First-principles data

formula; symmetry; system; method; calculated band gap Eg [eV]; experiment
Nb-Ru-Cu compound Nb3Ru4Cu; I4/mmm; (100) facet, 11.0 Å slab; HSE06; 0.00; -
BaZnOS (barium zinc oxysulfide); P3m1; -; HSE12; 3.91; BaZnOS (Cmcm): band gap 3.9 eV (powder, diffuse reflectance)